Computed values

| Formula | Space group | Functional | Speed of sound for longitudinal waves [km s⁻¹] | Transverse sound velocity vt [km s⁻¹] | Debye temperature (ΘD) [K] | lab value |
|---|---|---|---|---|---|---|
| silicon-I | - | LDA | 8.73 | 5.16 | 628 | longitudinal speed of sound 8.97 km/s, transverse speed of sound 5.344 km/s (cubic, 0 K), Debye temperature 645 K (diamond, 300 K) |
| MnGa4 | #229 | revPBE+D3 | 5.46 | 3.32 | 425 | Debye temperature 389 K (cubic PtHg4 type, calorimetric, relaxation calorimetry) |
| zinc-blende gallium antimonide | #216 | r2SCAN+D3 | 4.29 | 2.51 | 270 | longitudinal speed of sound 4.26 km/s (298 K), transverse speed of sound 2.52 km/s, Debye temperature 266 K (referred to 0 K) |
| Ti2CS | P63/mmc | rev-vdW-DF2 | 8.90 | 5.43 | 771 | longitudinal speed of sound 8200 m/s, or 8.2 km/s (polycrystal), transverse speed of sound 5.2 km/s (hexagonal 211 MAX phase, ceramic, 300 K, ultrasonic echo-pulse), Debye temperature 765 K (hexagonal 211 MAX phase, ceramic, calorimetric, specific heat) |
| K | Im-3m | PBE+D3 | 2.56 | 1.27 | 97.0 | longitudinal speed of sound 2.23 km/s (298 K), transverse speed of sound 1.12 km/s (cubic, 0 K), Debye temperature 91 K (bcc) |
| chalcopyrite copper indium diselenide | - | rVV10 | 3.85 | 1.91 | 213 | longitudinal speed of sound 4.143 km/s (polycrystal, 295 K, ultrasonic pulse-echo), transverse speed of sound 2.1 km/s (diamond-like, literature experiment), Debye temperature 222 K (limit T to 0 K) |
| SmPd2Al3 | #191 | rev-vdW-DF2 | 5.37 | 2.99 | 379 | - |
| Fe3Si | Fm-3m | BLYP | 6.42 | 3.23 | 470 | Debye temperature 435 K |
| Ba2BiFeS5 | #62 | PBE+U | 3.35 | 1.91 | 207 | - |
| LaTi2Al20 | #227 | vdW-DF3-opt2 | 7.19 | 4.37 | 556 | - |
| rutile-type manganese(II) fluoride | - | rev-vdW-DF2 | 5.67 | 2.62 | 361 | longitudinal speed of sound 5.742 km/s (rutile, 293 K, Hill average of single-crystal constants, pulse ultrasonic), transverse speed of sound 2.802 km/s (rutile, 298 K, isotropic Hill average from single-crystal elastic constants, ultrasonic pulse), Debye temperature 393 K (from elastic constants) |
| zinc-blende indium phosphide | #216 | revPBE | 4.64 | 2.62 | 287 | longitudinal speed of sound 5.13 km/s (zincblende, 300 K), transverse speed of sound 3.1 km/s (zincblende, 300 K), Debye temperature 321 K (zincblende, 300 K) |
| spinel CuV2S4 | - | PBE+D3 | 5.86 | 2.81 | 371 | - |
| stibnite antimony trisulfide | - | GGA-PBEsol | 3.35 | 1.92 | 214 | Debye temperature 310 K (orthorhombic) |
| CsCl-type cesium iodide | - | r²SCAN | 2.24 | 1.30 | 117 | longitudinal speed of sound 2.225 km/s (CsCl type, 286 K, Hill average from single-crystal constants, ultrasonic pulse), transverse speed of sound 1.267 km/s (CsCl structure, polycrystal, derived from elastic constants and density, VRH average), Debye temperature 126 K (CsCl structure, 298 K, from elastic constants, from room-temperature elastic constants) |
| KF (potassium fluoride) | #225 | rev-vdW-DF2 | 4.76 | 2.69 | 328 | longitudinal speed of sound 4.651 km/s (rock salt, 298 K, Hill average of single-crystal constants, ultrasonic pulse), transverse speed of sound 2.55 km/s (rock salt, polycrystal), Debye temperature 328 K (NaCl structure, 298 K, from elastic constants) |
| YCo3B2 | P6/mmm | MS2 | 7.25 | 4.38 | 653 | Debye temperature 573 K (calorimetric, specific heat) |
| zinc-blende silicon carbide | - | vdW-DF2 | 12.0 | 7.84 | 1149 | longitudinal speed of sound 11.2 km/s (cubic), Debye temperature 1200 K (3C, quoted as acoustic-phonon Debye temperature, approximate); SiC (phase not stated): transverse speed of sound 7.74 km/s (ceramic, SiC-B grade, density 3.23 g/cm3) |
| hcp cobalt | - | revPBE | 6.12 | 3.33 | 495 | longitudinal speed of sound 5.732 km/s, transverse speed of sound 3.1 km/s (293 K), Debye temperature 385 K (moderate-temperature value) |
| rock-salt AgBr | Fm-3m | BEEF-vdW | 2.73 | 1.19 | 134 | longitudinal speed of sound 2.9 km/s, Debye temperature 140 K (calorimetric, fit at T near theta/2) |
| LaCoGe3 | I4mm | optB88-vdW | 4.73 | 2.67 | 331 | - |
| PbTaSe2 | P-6m2 | optB86b-vdW | 3.17 | 1.52 | 151 | Debye temperature 144 K (single crystal, calorimetric, low-temperature heat capacity) |
| β-iron disilicide | - | PBE+D3 | 8.63 | 5.23 | 749 | Debye temperature 613 K (calorimetric) |
| rock-salt europium sulfide | - | GGA-PBEsol | 4.29 | 2.61 | 293 | Debye temperature 276 K (NaCl type, from elastic constants) |